Formula & Space group & Case & Theory & Remark & Magnetic moment [μB/atom] & experiment \\
\hline
Ru2RhCo & Pmm2 & biaxial ε∥ = +2%, (001) plane & DFT-r2SCAN & - & 0.0 & - \\
K3PtFeO4 & Cmcm & - & PBE+U & - & 0.0 & - \\
WHfV2O8 & Cmmm & AFM stacking of FM (001) layers & vdW-DF & - & 0.0 & - \\
manganese thiophosphate & - & atomically thin sheet, in the MnPSe3 lattice & HSEsol & - & 1.0 & - \\
BaFe2HfO6 & P4/mmm & - & SCAN & doubtful & 0.8 & - \\
iron(III) antimonate & I41md & - & DFT-r2SCAN & - & 0.0 & - \\
La2FeAlO6 & P4/mmm & - & DFT-PBE & doubtful: the run may have ended in a false, metastable or unconverged electronic or spin state & 0.2 & - \\
Sr2RuBiO6 & Fm-3m & - & AM05 & not the ground state & 0.3 & - \\
RuIrCo & P3m1 & - & DFT-PBEsol & - & 0.0 & - \\
AgMnW2O8 & C2/c & - & DFT-r2SCAN & - & 0.3 & - \\
MnCrGa2 & Fm-3m & - & DFT-PBE & - & 1.1 & - \\
TiCuAl2 & Cmmm & on the lattice of TiTaAl2 & DFT-PBEsol & - & 0.0 & - \\
manganese disulphide & Pnnm & uniaxial strain ε = -0.75% along [100] & DFT-PBEsol & - & 0.0 & - \\
SrCaMn2Bi4 & P4mm & uniaxial strain ε = +1.2% along [100] & DFT-PBE & not the ground state & 1.0 & - \\
HfVS4 & P-6m2 & - & WC & - & 0.1 & - \\
Mn4Se3Te & - & atomically thin sheet & WC & - & 0.7 & - \\
HfCo3 & R-3m & - & DFT-r2SCAN & - & 0.7 & HfCo3 (C15, Fd-3m): saturation moment per atom 0.09 μB \\
MnHgSeTe & P3m1 & - & DFT (LDA) & not the ground state & 1.2 & - \\
Sr2Y2Fe4O11 & Cmmm & - & PBE+U & - & 0.0 & - \\
La2RuAlO6 & P4/mmm & pressure: 4.5 GPa & DFT-PBE & - & 0.1 & - \\
TlCdFeF6 & P-31c & - & DFT-r2SCAN & - & 0.0 & - \\
MnCo2Ni & Pmm2 & - & DFT-PBEsol & - & 1.4 & - \\
Co2FeMg & Fm-3m & - & revPBE & - & 1.2 & - \\
calcium iridate & Cmcm & +1% biaxial strain parallel to (001), zero out-of-plane strain & RPBE & - & 0.1 & unstrained CaIrO3 (Cmcm): saturation moment per atom 0.008 μB (polycrystal, 5 K, SQUID magnetometry) \\